Calculated properties

When K3Ag3Bi2 (No. 166) is calculated with hybrid DFT (HSE06), the calculated min. direct gap is 1.49 eV.
When LiBI4 (No. 82) is calculated with hybrid DFT (HSE06), the calculated min. direct gap is 4.15 eV.
We ran hybrid DFT (HSE06) on rubidium germyl (No. 11) and found that its calculated min. direct gap is 3.30 eV.
We ran hybrid DFT (HSE06) on SrZnBr4 (No. 88) and found that its calculated min. direct gap is 4.71 eV.
We ran hybrid DFT (HSE06) on YAuO2 (No. 194) and found that its calculated min. direct gap is 3.65 eV and its calculated band gap including spin-orbit coupling is 3.36 eV.
We ran hybrid DFT (HSE06) on LiRaF3 (No. 194) and found that its calculated min. direct gap is 9.35 eV and its calculated band gap including spin-orbit coupling is 9.15 eV.
When Ag2CuAsS4 (No. 82) is calculated with hybrid DFT (HSE06), the calculated min. direct gap is 1.34 eV.
When DyCuOTe (No. 129) is calculated with hybrid DFT (HSE06) (remark: 4f levels left out), the calculated min. direct gap is 2.67 eV.
We ran hybrid DFT (HSE06) on Mg2SbI (No. 166) and found that its calculated min. direct gap is 1.21 eV.
We ran hybrid DFT (HSE06) on LiScTe2 (No. 156) and found that its calculated min. direct gap is 2.18 eV.
When potassium iodate (No. 161) is calculated with DFT (r2SCAN), the calculated min. direct gap is 3.32 eV. In the lab, KIO3 (P1) shows an optical gap of 4.02 eV (single crystal, 298 K, optical absorption edge).
We ran hybrid DFT (HSE06) on silver sulfocyanide (No. 186) and found that its calculated min. direct gap is 3.40 eV.
When Zn4Ti3Mo3O16 (No. 26) is calculated with r²SCANh, the calculated min. direct gap is 2.50 eV and the mass density is 5.56 g/cm3.
We ran hybrid DFT (HSE06) on SrAlSiH (No. 156) and found that its calculated min. direct gap is 1.75 eV, its mass density is 3.14 g/cm3 and its energy above the lowest-energy combination of other phases is -55 meV atom⁻¹.
When Zn2(PO4)(OH) (Pnnm) is calculated with hybrid DFT (HSE06), the calculated min. direct gap is 5.43 eV.
When SrAs (No. 189) is calculated with hybrid DFT (HSE06), the calculated min. direct gap is 1.52 eV.
When montroydite (HgO) (Pnma) is calculated with hybrid DFT (HSE06), the calculated min. direct gap is 2.86 eV.
We ran hybrid DFT (HSE06) on SnI2 (P-3m1) and found that its calculated min. direct gap is 2.31 eV. Measurements on SnI2 (layered 2H-PbI2 type (1T) monolayer, P-3m1) find a band gap of 2.9 eV (monolayer, film, scanning tunnelling spectroscopy).
We ran hybrid DFT (HSE06) on K2SiAs2 (No. 72) and found that its calculated min. direct gap is 2.08 eV.
We ran hybrid DFT (HSE06) on calcium dihydroxide-II and found that its calculated min. direct gap is 6.39 eV.
We ran hybrid DFT (HSE06) on AuScO2 (No. 194) and found that its calculated min. direct gap is 2.97 eV.
When CsBa2AsH2 (P-3m1) is calculated with hybrid DFT (HSE06), the calculated min. direct gap is 1.85 eV.
We ran hybrid DFT (HSE06) on Pb2ThO4 (P-3m1) and found that its calculated min. direct gap is 3.80 eV, its mass density is 8.98 g/cm3 and its energy above the lowest-energy combination of other phases is 64 meV atom⁻¹.
We ran hybrid DFT (HSE06) on Li2HgCl2 (No. 139) and found that its calculated min. direct gap is 3.40 eV.